Computed values

According to r²SCAN, orthorhombic perovskite LaYO3 (pressure: 9 GPa) (remark: without LO-TO splitting) has a highest Γ-point phonon frequency of 653 1/cm. According to r²SCAN, YPtZnAl2 (I4mm) has a density of states N(E) averaged over approximately EF ± 0.2 eV of 0.452 states/eV per atom, a Drude plasma energy ħω_p averaged over directions of 5.512 eV, an ωp (basal plane) of 5.731 eV, a bare c-axis plasma frequency ωp,c of 5.045 eV, a ρ0λ averaged over transport directions of 11.77 10⁻¹⁶ Ω m² and a resistivity–mean free path product in the basal plane of 10.61 10⁻¹⁶ Ω m². At the r²SCAN level, ordered CsBr0.75I0.25 (Cmmm) (constrained to the Fr4Br3I lattice) shows a minimum optical phonon frequency ω_min at the Γ point (imaginary modes negative) of 24.59 1/cm, an average ε∞ of 2.410 and a polarization-averaged long-wavelength refractive index of 1.552. According to GW (G0W0 from HSE06), CdS (P42/mnm) has a calculated band gap of 2.62 eV. Measurements on CdS (phase not stated) find a band gap of 2.43 eV (298 K, direct, bulk value). At the LDA level, AgNCO (Cmcm) ((100) plane strained biaxially by +1%) (remark: doubtful: it relaxed to a cell whose proportions differ from the given one's by over 8%) shows an energy relative to the unstrained structure of 0.467 meV atom⁻¹ and an average of the two in-plane principal stresses (tension taken as positive) of 0.690 GPa. At the PBEsol level, La4Sc (R-3m) (remark: without LO-TO splitting) shows a highest Γ-point phonon frequency of 150 1/cm. At the mBEEF level, TaGe2 (P4/nmm) shows a volume per atom of 16.4 A^3/atom. Measurements on TaGe2 (P6222) find a volume of 15.79 Å³/atom (diffraction). According to LDA, KHI2 (P6_3/mmc) has an average ε∞ of 2.809, a polarization-averaged long-wavelength refractive index of 1.676 and an extraordinary minus ordinary refractive index of 0.396. According to r2SCAN+rVV10+SOC, ordered AgAlS0.5Se1.5 (C2) has a volume per atom of 23.2 A^3/atom. According to PBEsol, V (Fddd) has a density of states N(E) averaged over approximately EF ± 0.2 eV of 1.298 states/eV per atom and a Fermi velocity averaged over the Fermi surface of 4.025 10⁵ m/s. At the LDA level, Hf2ZrSSe5 (Cm) (remark: doubtful) shows a me* of 0.47 m₀. According to r²SCAN, B5N2As3 (R3m) (pressure: 3 GPa) has a length of lattice vector a of 3.103 Å, a c-axis length of 37.48 Å, a calculated density of 4.890 g/cm3, an average nearest-neighbour interatomic distance of 1.773 Å and a d_avg (B site to first-shell neighbours) of 1.882 Å. At the HSE06 level, Zr2AlC MAX phase shows a calculated band gap of 0.00 eV. According to PBEsol, Ga2AlN3 (P3m1) (pressure: 20 GPa) has a volume per atom of 10.2 A^3/atom. At the DD-r2SCANH level, ordered Sc0.5In0.5N (Pmmn) (ε = -3% along [001], all other strain components zero) shows a calculated band gap of 2.99 eV. According to PBEsol, Zr2Sn (I4/mmm) (remark: without LO-TO splitting) has a highest Γ-point phonon frequency of 196 1/cm.